First-principles data

Sn2NiF6 [P-3], isolated sheet, 2 layers by r²SCAN+rVV10 → ionization potential (IP) 6.91 eV
LaY2IrO7 [Cmcm] by SevenNet-0 (machine-learned potential) → Debye temperature from elastic constants 418.6 K
Cu4SnSiS6 [Cm] by PBEsol → polycrystalline shear modulus in the Voigt-Reuss-Hill approximation 30.99 GPa, modulus of elasticity (Hill average) 82.72 GPa, highest phonon frequency at q = 0 for the cell used in the calculation 498.4 cm^-1, enthalpy of mixing ΔH_mix from the Imm2 end members Cu2SiS3 and Cu2SnS3 4.790 meV per atom, VRH Poisson's ratio 0.335, longitudinal acoustic velocity (polycrystalline average) 5.270 km s⁻¹
Sb8Se3 [C2/m], Br atom occupying a Se lattice site (3-fold site), 1 in 9 by rVV10 → density of states within about 0.4 eV of the Fermi energy 0.276 states/eV per atom
TaRuSi [Pnma] by PBEsol → lowest optical phonon frequency at Γ (imaginary shown as negative) 94.58 cm^-1
Sm2CrMoO8 [I-4m2] by PBEsol → total magnetic moment per atom 1.00 μB per atom
NaO4I [C2/c], Ca atom occupying a Na lattice site, 1 in 4 by PET-OMAD-S (machine-learned potential) → energy of substitution -3.85 eV
In2AlGa3Se6 [Cm] by HSE06+D3 → enthalpy of mixing ΔH_mix from the C2/m end members InGa2Se3 and InAl2Se3 -3.367 meV per atom
Co4NiSi10 [I4/mmm] by SevenNet-l3i5 (machine-learned potential) → enthalpy of formation -0.48 eV/atom
double perovskite Sr2ScNbO6 (0 1 0) [P21/c], 8.5 Å film by r2SCAN → ionization potential (IP) 6.12 eV
tausonite (STO) by rigid-ion Morse (force field) → longitudinal acoustic velocity (polycrystalline average) 7.676 km s⁻¹, transverse elastic wave velocity in the polycrystal 4.368 km s⁻¹, Debye temperature from elastic constants 630.2 K; vs experiment: longitudinal speed of sound = 8.029 km/s (perovskite, 298 K, Hill average of single-crystal elastic constants, ultrasonic pulse), transverse speed of sound = 4.778 km/s (perovskite, cubic, 298 K, Hill average of single-crystal constants, ultrasonic pulse), Debye temperature = 689.6 K (perovskite, cubic, 298 K, from elastic constants, Hill average of single-crystal constants, ultrasonic pulse)
Ga7AlN6P2 [Cm], neutral N-site vacancy (site 2 of 6), 32-atom cell by r2SCAN → theoretical width of the largest electronic gap close to EF 0.224 eV, theoretical energy of the lowest unoccupied state relative to the highest occupied state 0.000 eV
nickel(II) oxide [R-3m] by DSH → theoretical width of the largest electronic gap close to EF 4.475 eV, theoretical energy of the lowest unoccupied state relative to the highest occupied state 4.475 eV, largest single-site spin moment (m_max) 1.789 μ_B; vs experiment: band gap = 4.0 eV (powder, O K-edge x-ray emission and absorption), ordered moment = 1.8 μB (NaCl type, rhombohedrally distorted, for Ni)
Rb2NaP [P63/mmc], neutral Rb-site vacancy, 32-atom cell by DD-r²SCANH → theoretical energy of the lowest unoccupied state relative to the highest occupied state 0.000 eV, net μ_spin per cell 1 μ_B, largest single-site spin moment (m_max) 0.135 μ_B
Nb5Ga2Sb [I4/mcm], neutral interstitial C atom, 32-atom cell, from the pure elements by HSE06 (remark: doubtful: it includes the strain energy of another functional's geometry) → energy of formation 0.44 eV
InGaO2 [R-3m] by PBEsol → V/N 12.6 Å³ per atom
Tl4ZrTe4 [C2/m], neutral Te-site vacancy (next to 4 Tl and 2 Zr), 27-atom cell, from the pure elements by OFR2 (remark: doubtful: it includes the strain energy of another functional's geometry) → energy of formation 2.21 eV
HfSi, (001) film, about 8 Å thick by PBEsol → density of states within about 0.2 eV of the Fermi energy 0.795 states/eV per atom
CaPdNi3B [P6/mmm], neutral Ca-on-Ni antisite, 36-atom cell, from the pure elements by HSE06 (remark: doubtful: it includes the strain energy of another functional's geometry) → energy of formation 2.29 eV
Ca6SeTe2S3 [C2] by HSE06 → V/N 26.8 Å³ per atom
Y2Ir3PdGa4 [P-4m2], neutral Ga-site vacancy (site 1 of 3), 30-atom cell by r2SCAN → avg. 1NN radial relaxation around the defect (+ outward, − inward) -0.688 Å, largest displacement of a host atom 0.700 Å
Sr2In2Al [C2/m], neutral Sr interstitial, 30-atom cell by SOGGA11 → density of states within about 0.4 eV of the Fermi energy 0.389 states/eV per atom
hexagonal graphite (carbon), Co at a substitutional site (site 1 of 2), 6.25% Co by LDA → spectral reflectance at 589 nm 22.29 %, index of refraction at 589 nm 1.934, extinction coefficient at 589 nm 1.160, index of refraction at 193 nm 0.846, extinction coefficient at 193 nm 0.827
Ti6Rh7Al16 [Fm-3m], neutral interstitial Mg atom, 29-atom cell by r2SCAN → largest displacement of a host atom 0.472 Å